First-principles data

According to AM05, orthorhombic Nb1 W1 in Cmmm, no. 65 has an average DOS within approximately ±0.2 eV of the Fermi level of 0.668 states/eV per atom, a mean carrier speed at the Fermi energy of 7.089 10⁵ m/s, a free-carrier plasma energy averaged over all directions of 7.985 eV and an orientationally averaged ρλ figure of merit of 6.778 10⁻¹⁶ Ω m². At the DFT (PBEsol) level, rhombohedral Al1 In2 O6 Sc1 in R3̄, no. 148 shows a theoretical minimum direct energy gap of 2.452 eV. At the r2SCAN meta-GGA level, orthorhombic In1 Rb1 Se1 in Cmcm, no. 63 (+2% uniaxial strain along [010], other dimensions held) shows a lowest zone-center optical phonon frequency (negative if imaginary) of 44.22 cm⁻¹. According to DFT (PBEsol), monoclinic Cu1 Ga2 Li1 S3 Se1 in Cm, no. 8 has an average volume per atom of 19 Å³/atom. At the PET-MAD-S 1.6 (machine-learned potential) level, beta′-molybdenum trioxide shows an average volume per atom of 13 Å³/atom. As measured, it has a volume of 13.18 Å³/atom (diffraction). At the optB88-vdW level, tetragonal Al2 B1 In1 N4 in P4̄2m, no. 111 (+3% biaxial strain in the (001) plane, other dimensions held) shows an energy relative to the unstrained structure of 25.01 meV atom⁻¹ and an avg. in-plane stress (+ = tension) of 12.26 GPa. At the DFT-LDA level, Sc3Ir3Co3Al2In in Imm2 shows an average volume per atom of 14 Å³/atom. According to PET-MAD-S 1.6+D3(BJ) (machine-learned potential), monoclinic Cd5 Se4 Te2 Zn1 in Cm, no. 8 has an average volume per atom of 29 Å³/atom.